Calculated properties

r2SCAN+D3(BJ) run on As2Se3 (C2/m), -0.5% uniaxial strain parallel to [010] (remark: without LO-TO splitting) finished: highest zone-center phonon frequency = 253 cm-1
HSEsol run on LaBa2O3F (P4/nmm) finished: volume = 20.1 Å³/atom
WC run on W2Ru2CN (I-4m2) finished: density of states within about 0.2 eV of the Fermi level = 0.867 states/eV per atom
GGA-PBEsol run on Ba2AlIn3O8 (P3) finished: mean electron effective mass = 0.32 m_e
HSE run on SnCoO3 (R-3) finished: density = 6.586 g/cm³, mean distance to the nearest neighbour = 2.035 Å, lattice constant a = 5.289 Å, lattice constant c = 14.09 Å, mean distance from the Co site to its 6 nearest neighbours = 2.152 Å
optB88-vdW run on Nb5In (P4/mmm), +3.6% biaxial strain in the (001) plane finished: lowest optical phonon at the zone centre (negative if imaginary) = 83.16 cm⁻¹
PBE0 run on ZnCdSSe (R3m), -3% uniaxial strain parallel to [0001] finished: calculated smallest direct gap = 2.445 eV; vs experiment: Cd0.5Zn0.5S0.5Se0.5 (wurtzite, P63mc): band gap 2.43 eV (film, 300 K, optical transmission)
HSE run on TaCuGeSi (P4/nmm) finished: elastic constant C33 = 252.5 GPa, elastic constant C44 = 100.8 GPa, Poisson's ratio (Hill average) = 0.261, longitudinal speed of sound in a polycrystal = 5.478 km/s, transverse speed of sound in a polycrystal = 3.117 km/s, elastic Debye temperature = 422.9 K
GGA-PBEsol run on Hg2Cd4SSe5 (P3m1) finished: shear modulus (Hill average) = 14.61 GPa, Young's modulus (Hill average) = 40.12 GPa, elastic constant C11 = 73.09 GPa, elastic constant C12 = 45.60 GPa, elastic constant C13 = 38.32 GPa, elastic constant C33 = 83.63 GPa
SevenNet-0 (machine-learned potential) run on W2Ta3N5 (P-6m2) finished: formation energy = -0.66 eV/atom
HSE run on Ga7As5Sb2 (I-4m2) finished: calculated smallest direct gap = 0.867 eV
GGA-PBEsol run on Mo2GeSi3 (C2) (remark: without LO-TO splitting) finished: highest zone-center phonon frequency = 395 cm-1
GGA-PBEsol run on AlCu2Ni (P4/mmm) finished: lowest optical phonon at the zone centre (negative if imaginary) = 177.0 cm⁻¹, resistivity from phonons at 300 K (in the basal plane) = 6.098 μΩ cm, resistivity from phonons at 300 K (along c) = 8.964 μΩ cm, electron-phonon coupling constant λ = 0.222, electrons' mean free path at 300 K = 12.91 nm
HSE run on Nb2SnO6 (C2/c), (001)-plane biaxial strain: -4.5%, cell clamped out of plane finished: calculated band gap = 2.15 eV; vs experiment: unstrained Nb2SnO6 (C2/c): optical gap 2.3 eV (powder, diffuse reflectance)
r²SCAN run on AgRhIr2 (Pmm2) finished: phonon-limited resistivity at 300 K = 15.3 μΩ cm
DFT-LDA run on CuCdLaCa (F-43m) finished: formation energy = -0.18 eV/atom
EAM (force field) run on Cu2Ni3Co (P3m1) (remark: without LO-TO splitting) finished: highest zone-center phonon frequency = 311 cm-1
r²SCAN run on PdO2 (Pa-3) finished: density = 6.886 g/cm³, mean distance to the nearest neighbour = 1.702 Å, lattice constant a = 5.111 Å, mean distance from the O site to its first shell of neighbours = 1.444 Å; vs experiment: PdO2 (rutile, P42/mnm): density 7.44 g/cm³ (powder, pycnometric)
AM05 run on InScY2N4 (I4/mmm), under 9 GPa pressure finished: calculated smallest direct gap = 0.616 eV
HISS run on GaNb2C (R-3m) finished: density of states within about 0.2 eV of the Fermi level = 0.346 states/eV per atom, mean Fermi velocity = 6.139 10⁵ m/s
HSEsol run on SrIn2Ag3 (P6/mmm) finished: calculated band gap = 0.00 eV
GGA-PBEsol run on AlBiPAs (R3m) finished: volume = 26.9 Å³/atom
GGA-PBEsol run on LiTi2 (I4/mmm) finished: formation energy = 0.14 eV/atom
PET-MAD-S 1.6 (machine-learned potential) run on CsNa4I5 (Immm) finished: lowest optical phonon at the zone centre (negative if imaginary) = -42.55 cm⁻¹